Simulation summary

Crystal  Symmetry  Case  Theory  Calculated band gap [eV]  observed
α-cristobalite-like carbon dioxide  -  -  WC  6.34  -
Al4 Cu1 Pt1  R3̄m, no. 166  (112̄0) surface, t_film = 8.2 Å  optB88-vdW  0.00  -
As1 Ga5 N2 P2  R3m, no. 160  (112̄0) surface, t_film = 7.2 Å  LDA  0.99  -
CsCl-type iron monoaluminide  -  (1 1 0) surface, t_film = 8.0 Å  PW91  0.00  bulk FeAl (Pm-3m): band gap = 0 eV (metallic, no gap)
Si2GeN4  P1  -  mBJ  5.32  -
As2 In3 P1  Cmc2₁, no. 36  -  r2SCAN  0.45  As2 In3 P1 (alloy, F-43m): band gap = 0.7 eV (0 K, transmission edge and photoluminescence)
HfZrO4  I-4m2  (100) surface, 6.0 Å film  PBEsol  3.66  -
rutile SnO2  P42/mnm  (100) surface, 9.5 Å film  PBEsol  1.53  bulk SnO2 (P42/mnm): band gap = 3.5 eV (approximate)
C1b MnPtSb  -  (1 1 0) surface, t_film = 11.0 Å  PBEsol  0.00  -
AuGa  Pnma  (100) surface, 9.3 Å film  LDA  0.00  bulk AuGa (Pnma): band gap = 0 eV (a metal, no gap)
ThOS (thorium oxysulfide)  P4/nmm, no. 129  (1 0 0) surface, t_film = 9.8 Å  PBEsol  1.73  bulk ThOS (P4/nmm): band gap = 2.22 eV (single crystal, single-crystal optical absorption)
moganite (silica)  -  (0 0 1) surface, t_film = 3.4 Å  PBEsol  4.73  bulk SiO2 (phase not stated): band gap = 9.2 eV
LaH3  Fm-3m  (110) surface, 5.8 Å film  PBEsol  0.90  bulk LaH3 (Fm-3m): optical gap = 1.87 eV
Ge1 Mg4 Si1  R3̄m, no. 166  -  HSE06@PBE  0.59  -
Al6 B1 Ga1 N8  F4̄3m, no. 216  -  PBE+D3(BJ)  3.22  -
C1 Pb1 Si1 Te1  R3m, no. 160  nanosheet, 1L  LDA  0.59  -